We ran r2SCAN+D4 on an atomically thin sheet of orthorhombic In2Te5 (Cmc21) (thickness of 2 layers) and found that its theoretical band gap is 1.19 eV.
When CuAu-type PtNi is calculated with GGA-PBE, the net spin moment is 0.54 μ_B/atom. Experimentally, Ni0.5Pt0.5 (alloy, Fm-3m) has a saturation moment per atom of 0.22 μB (average moment per atom).